Simulation summary

crystal  symmetry  case  method  volume [Å³ per atom]  lab value
ordered Ge$_{0.625}$Si$_{0.375}$  Cm  uniaxially strained by -2% along [010]  GFN1-xTB (tight binding)  23.2  -
ordered NaTa$_{0.5}$Nb$_{0.5}$O$_{3}$  Pmm2  pressure: 9 GPa  r2SCAN  11.8  -
Ba$_{2}$PbGeF$_{12}$  C2/m  uniaxially strained by -1.5% along [010]  PBEsol  14.7  -
In3P2Sb  C222  -  PBE  29.5  -
PtHgPb  Imma  -  LDA  21.3  -
ordered Ba$_{1.5}$Sr$_{0.5}$ZrO$_{4}$  Amm2  -  rigid-ion Morse (force field)  16.8  -
Cd$_{2}$AsCl  P3m1  uniaxially strained by +2% along [0001]  PBE  31.7  -
MnSe2O5  C2/c  -  PBE+U  15.2  MnSe2O5 (Pbcn): volume 14.21 Å³/atom (diffraction)
ordered In$_{0.5}$Ga$_{0.5}$S$_{0.25}$Se$_{0.75}$  P3m1  (0001) in-plane biaxial strain of -1%  PET-MAD-S 1.6+D3(BJ) (machine-learned potential)  25.6  -
ordered Si$_{0.5}$Ge$_{0.5}$  Pmm2  (001) in-plane biaxial strain of +1.5%  GFN1-xTB (tight binding)  23.4  -
Ga$_{2}$AlAs$_{3}$  P3m1  -  PET-OMAD-S (machine-learned potential)  22.8  -
ordered Cd$_{0.25}$Mg$_{0.75}$O  Cm  -  PW91  13.5  -